Crystal	Symmetry	Case	expt.	Theory	Result
Sc4Zr3O12	P-1, No. 2	-	-	Boltzmann equation in the hybrid HSE06	share of the lattice thermal conductivity that is tunnelling between modes at 300 K by the Boltzmann equation in HSE06 29.00 %; ratio of the best direction's lattice thermal conductivity to the worst's at 300 K by the Boltzmann equation in HSE06 1.29; lattice thermal conductivity in its worst direction at 300 K by the Boltzmann equation in HSE06 3.09 W/(m K); mean width of the phonons, as a share of their frequency, in HSE06 at 300 K 3.5 %; mean lattice thermal conductivity in HSE06 at 300 K 3.45 W/(m K)
As2Se3	Cmcm, No. 63	-	As2Se3 (P21/c): volume 25.93 Å³/atom (diffraction)	r²SCAN	volume 29 Å³ per atom
Y3C	Immm	-	-	r2SCAN, with independent particles	film's extinction coefficient k at 248 nm 1.24; film's refractive index n at 248 nm 1.46
NaTaO2	P2_1/m, No. 11	-	-	r²SCAN	lattice thermal conductivity in its best direction at 300 K by the Boltzmann equation in r2SCAN 27.97 W/(m K)
Li2B	R3m	-	-	r2SCAN+rVV10	shear modulus 21 GPa; Young's modulus 52 GPa
Ta3Bi	P4/nmm, No. 129	-	-	r2SCAN+rVV10	density 14.74 g/cm³; energy above competing phases 27 meV/atom; cohesive energy 6.80 eV/atom; states at Fermi level 0.73 per eV per atom
HfSeS	P2_1/m, No. 11	-	-	r2SCAN+rVV10	energy of formation -1.7 eV per atom
ordered Hf1.5Ti0.5Ni	Fd-3m, No. 227	-	-	r²SCAN	shear modulus 57 GPa; Young's modulus 150 GPa
Nb2NiTe6	C2/m, No. 12	-	-	r2SCAN+rVV10	energy of formation -0.4 eV per atom
CsRbTlAsTe3	P2_13, No. 198	-	-	r2SCAN+rVV10	energy of formation -0.7 eV per atom
cristobalite-type BPO4	I-4	-	-	r2SCAN+rVV10	shear modulus 67 GPa; Young's modulus 150 GPa
CeHfTaO6	P312	temperature: 300, mass of: Ta, mass: 92.9	-	Boltzmann equation in r2SCAN, with Ta's mass set to 92.9	mean width of the phonons, as a share of their frequency, at 300 K by the Boltzmann equation in r2SCAN, with one element's mass changed 1.98 %; share of the lattice thermal conductivity that is tunnelling between modes at 300 K by the Boltzmann equation in r2SCAN, with one element's mass changed 4.59 %; share of the heat-carrying phonons' scattering that is by four-phonon collisions at 300 K by the Boltzmann equation in r2SCAN, with one element's mass changed 5.3 %; free path beyond which half of the heat is carried at 300 K by the Boltzmann equation in r2SCAN, with one element's mass changed 24.8 nm